Calculated properties

| compound | symmetry | functional | result | lab value |
|---|---|---|---|---|
| RaTi(BO3)2 | R-3m | r2SCAN | average Bader charge of Ra 1.72 e; average Bader charge of Ti 2.44 e; average Bader charge of B 2.41 e; average Bader charge of O -1.50 e | - |
| PtO2 | Pa-3 | r2SCAN | bulk modulus B 289 GPa | bulk modulus 314 GPa |